Calculated properties

Q: What does DFT-r2SCAN give for Re₂SrBa₃O₉ (P-3m1, no. 164)?
A: The crystal density is 7.60 g/cc, the energy above the convex hull of competing phases is 22 meV per atom, the cohesive energy per atom is 5.76 eV atom⁻¹ and the density of states at the Fermi energy is 0.11 per eV per atom.

Task: estimate the DFT-r2SCAN result for PbLi₃KO₄ (P-1, no. 2).
Answer: percentage of the positive CTE contribution offset by negative-Grüneisen modes at 300 K (r2SCAN) 0.00 %, r2SCAN full-QHA average linear CTE at 300 K 19.3 10⁻⁶/K and Young's modulus × (r2SCAN average linear CTE at 300 K)² 29.7 J/(m³ K²)

Task: estimate the DFT-r2SCAN result for Zn₂Li₃SbO₆ (C2/m, no. 12).
Answer: bulk modulus B 115 GPa

Task: estimate the DFT-r2SCAN result for TiScN₂ (I4₁/amd, no. 141).
Answer: E_form -2.04 eV atom⁻¹

Q: What does r²SCAN+rVV10 give for Ti₃Te₂ (I4/mmm, no. 139)?
A: The net spin moment is 0.00 μB/atom.

Task: estimate the AMSET without the carriers' screening of phonons (r²SCAN's bands fitted to HSE06's, with spin-orbit coupling) result for Mg4Se3S (R3m).
Answer: ratio of POP to total scattering rate for electrons in the pristine crystal at T = 900 K 96 %, AMSET n-type PF_best/PF_worst at 900 K and the optimal doping for the best axis 1.0, n-type PF_max at 900 K (AMSET, best axis) 3.8 μW/(cm K²), electrical conductivity at an electron concentration of 10¹⁹ cm⁻³ and 900 K (AMSET) 43 S/cm and electron mobility at n = 10¹⁹ cm⁻³ and 900 K (AMSET) 27 cm2/V·s

Task: estimate the DFT-r2SCAN result for double perovskite IrYBa₂O₆.
Answer: bulk modulus B 153 GPa

Task: estimate the DFT-r2SCAN result for SnCdRb₂S₄ (I-42m, no. 121) (gap: own, wavelength: 589, thickness: 500).
Answer: calculated offset of the absorption edge above E_g 0.03 eV, calculated Kane energy E_P of the lowest direct interband transition 3.91 eV, index of refraction n for 589 nm light 2.25 and Δn(589 nm) 0.196

Q: What does Meep, on r²SCAN with the gap of HSE06 give for GdCN₂F (Cmcm, no. 63)?
A: The 248 nm extinction ratio as a wire-grid polarizer is 4.9 dB and the TM transmittance of the wire-grid polarizer at 248 nm is 84 %.

Task: estimate the DFT-r2SCAN result for GaNi₂Dy (Pnma, no. 62).
Answer: bulk modulus B 117 GPa

Task: estimate the DFT-r2SCAN result for the (0001) 1T-TiSe₂ surface.
Answer: surface energy per unit area 0.05 J m-2

Task: estimate the Ziman's formula (on r²SCAN's electron-phonon coupling, with PBEsol's spin-orbit correction) result for Bi₃Sc₄Te (Cmmm, no. 65).
Answer: d ln ρ_e-ph/dT at T = 300 K (r2SCAN, SOC-corrected where applicable) 0.362 % per K

Task: estimate the DFT-r2SCAN result for PdO₂ (P4₂/mnm, no. 136) (remark: the magnetic order is undecided).
Answer: maximum atomic magnetic moment μ_max 0.05 μB, saturation magnetisation μ_0M_s 0.05 T, absolute spin polarisation at the Fermi level 29 % and FM stabilisation energy against the most favourable competing order 0.0 meV per magnetic atom

Q: What does DFT-r2SCAN give for the (0 1 1) GeMo₂O₈ surface (P2/c, no. 13)?
A: The surface energy per unit area is 0.18 J m-2.

Task: estimate the r²SCAN+U result for Li8CoO6 (P63cm).
Answer: rigidity modulus 52 GPa and Young modulus 128 GPa

Task: estimate the DFT-r2SCAN result for SrAl₂O₇B₂ (R-3c, no. 167).
Answer: maximum over directions of the r2SCAN lattice thermal conductivity (LTC) at 300 K 2.37 W/(m·K)

Q: What does DFT-HSE06 give for AgTaWO6 (R3)?
A: The calculated band gap is 3.34 eV.

Q: What does r²SCAN, from the optical spectrum give for Co₇Fe₃ (P4/mmm, no. 123)?
A: The plasma frequency ω_p of the free electrons is 7.08 eV.

Task: estimate the r²SCAN+rVV10 result for Al₄SiC₄ (Pnma, no. 62) (temperature: 300).
Answer: lattice thermal conductivity along the c axis at 300 K (BTE, r2SCAN) 18.58 W/(m·K)

Task: estimate the DFT-r2SCAN result for CsInTe2 (I4/mcm).
Answer: net spin moment 0.00 μB/atom

Q: What does PBEsol+DMFT at 600 K with no U on the anions give for Fe₉O₁₀ (P-1, no. 2) (remark: with a gap that is probably too wide)?
A: The photon energy at which an insulator's DMFT absorption coefficient reaches 5 μm⁻¹ is 3.5 eV, the optical absorption coefficient α at λ = 633 nm (DMFT) is 0.0 per μm, the R(633 nm) from DMFT is 12 % and the solar absorptance α_s of a 200 nm thick film (DMFT) is 4.9 %.

Q: What does DFT-r2SCAN give for CuTi₂ (I4/mmm, no. 139)?
A: The E_form is -0.12 eV atom⁻¹.
When it is measured, the formation enthalpy is -24.6 kJ/mol, or -0.08499 eV/atom (calorimetry).

Q: What does r²SCAN+rVV10, harmonic give for Cd₄CaTe₅ (I-4m2, no. 119)?
A: The lowest Γ-point optical phonon frequency (r2SCAN, negative if imaginary) is 18 cm⁻¹, the ω_max(Γ) (r2SCAN, no LO-TO splitting) is 230 cm⁻¹, the min. cell-doubling phonon freq. (r2SCAN, imaginary as negative) is 4 cm⁻¹ and the highest r2SCAN phonon frequency is 243 cm⁻¹.

Q: What does DFT-r2SCAN give for Fe₅DyB₂ (Immm, no. 71) (remark: 4f moments left out)?
A: The maximum atomic magnetic moment μ_max is 2.35 μB, the saturation magnetisation μ_0M_s is 1.32 T, the absolute spin polarisation at the Fermi level is 6 % and the FM stabilisation energy against the most favourable competing order is 130 meV per magnetic atom.

Task: estimate the r²SCAN+rVV10 result for Ba3Si2As4 (C2/c).
Answer: net spin moment 0.00 μB/atom

Task: estimate the DFT-r2SCAN result for Sn₂ZnCdCu₄S₈ (P-42m, no. 111).
Answer: crystal density 4.69 g/cc, energy above the convex hull of competing phases 10 meV per atom and cohesive energy per atom 3.56 eV atom⁻¹

Q: What does DFT-r2SCAN give for monoclinic Nb₆C₅ (C2/m, no. 12)?
A: The E_form is -0.70 eV atom⁻¹.

Task: estimate the DFT-r2SCAN result for InCu₄Gd (F-43m, no. 216).
Answer: average volume per atom 15.6 A^3/atom

Q: What does r²SCAN, for one domain at 0 K give for AlIn₂N₃ (Cmc2₁, no. 36)?
A: The abs(d_33) is 7.4 pC/N.

Task: estimate the DFT-r2SCAN result for Ho4CdS7 (Cm).
Answer: crystal density 6.20 g/cc and energy above the convex hull of competing phases 46 meV per atom
In the lab, Ho4CdS7 (monoclinic, C2/m) shows a density of 6.33 g/cm³ (X-ray).

Task: estimate the DFT-r2SCAN result for the (1 2 0) ordered Sc₀.₂₅Al₀.₇₅N surface (Pmn2₁, no. 31).
Answer: surface energy per unit area 2.03 J m-2

Q: What does DFT-r2SCAN give for La₂NF (R-3m, no. 166)?
A: The average volume per atom is 18.3 A^3/atom.